Calculated properties

Calculations on Cu2 O4 Sn1 Zn1 (space group No. 164) with rigid-ion Morse (force field) yield a V/N of 13.2 A^3/atom.

Calculations on Al2PSb (space group R3m) with DFT (PBEsol) yield a hole eff. mass (directional harmonic avg.) of 0.224 mₑ.

Calculations on Al4 C5 W1 (space group No. 166) with MACE-MPA-0 (machine-learned potential) yield an enthalpy of formation of 0.29 eV per atom.

With r2SCAN meta-GGA, we obtain for L12 ScIn3 a modulus of rigidity (Hill average) of 25.34 GPa, a VRH Young's modulus of 67.22 GPa, an elastic stiffness c11 of 103.5 GPa, an elastic stiffness c12 of 44.86 GPa, an elastic stiffness c44 of 22.98 GPa and a Poisson's ratio (Voigt–Reuss–Hill average) of 0.326.

With PBE+D3(BJ), we obtain for Ga1 S1 (space group No. 225) a density of states within about 0.2 eV of the Fermi energy of 0.416 states/eV per atom and a Fermi-surface average of vF of 8.744 10⁵ m/s.

With DFT (PBEsol), we obtain for Cr1 O4 V1 (space group No. 65) a density of states within about 0.2 eV of the Fermi energy of 0.351 states/eV per atom, a spin polarization near EF of 92.18 % and a highest spin moment of any atom of 2.247 μ_B. Experiment gives Cr1 O4 V1 (Cr1 O4 V1 type, Cmcm) an ordered moment of 2.1 μB (for Cr, neutron diffraction).

Calculations on Mo1 S1 Te3 W1 (space group No. 156) (-2.4% uniaxial strain along [1-100]) with rVV10 yield a calculated minimum direct band gap of 0.381 eV.

Calculations on Cd2 O7 V2 (space group No. 227) (on the lattice of Cd2Ta2O7) with DFT (PBEsol) yield a mean NN distance of 2.017 angstrom and a mean distance between the vanadium site and the 6 closest atoms of 1.929 angstrom.

With DFT (PBEsol), we obtain for Co2 Si2 Zr1 (space group No. 139) (-1% biaxial strain in the (001) plane) an out-of-plane strain normal to (001) of 0.740 %.

With PBE+D3(BJ), we obtain for Hf1 S1 Se1 (space group No. 164) (-1.5% biaxial strain in the (0001) plane) an a-axis lattice constant of 3.608 angstrom, a cell length c of 23.85 angstrom, a crystallographic density Dx of 7.153 g/cm^3, a mean NN distance of 2.595 angstrom, a d_min(Se–first shell) of 2.647 angstrom and a longest Se–X distance (X = first-shell neighbor) of 2.649 angstrom.

Calculations on crednerite (CuMnO2) (+5.4% shear strain between [001] and [010]) with DFT (PBEsol) (remark: not the ground state) yield a density of states within about 0.2 eV of the Fermi energy of 0.111 states/eV per atom, a spin polarization near EF of 40.03 %, a highest spin moment of any atom of 3.630 μ_B, an energy relative to the unstrained structure of 3.043 meV per atom and a shear stress of 1.595 GPa. Experiment gives unstrained CuMnO2 (C2/m) an ordered moment of 3.03 μB (for Mn, 4 K, neutron powder diffraction).

Calculations on Li1 Zr1 (space group No. 221) with SCAN yield a density of states within about 0.2 eV of the Fermi energy of 0.977 states/eV per atom and a Fermi-surface average of vF of 3.370 10⁵ m/s.

With vdW-DF, we obtain for ZnSnN2 (space group P-6m2) a V/N of 16.6 A^3/atom.

Calculations on B1 C1 Si1 (space group No. 187) with DFT (PBE) yield a V/N of 9.8 A^3/atom.

With DFT-LDA, we obtain for Ca1 O4 Se1 (space group No. 180) an enthalpy of formation of -1.76 eV per atom. In the lab, Ca1 O4 Se1 (phase not stated) shows a formation enthalpy of -1112.1 kJ/mol, or -1.9211 eV/atom (powder, 298 K, solution calorimetry).

Calculations on rock-salt BaTe (space group Fm-3m) with GW (G0W0 from LDA) yield a calculated minimum direct band gap of 2.902 eV.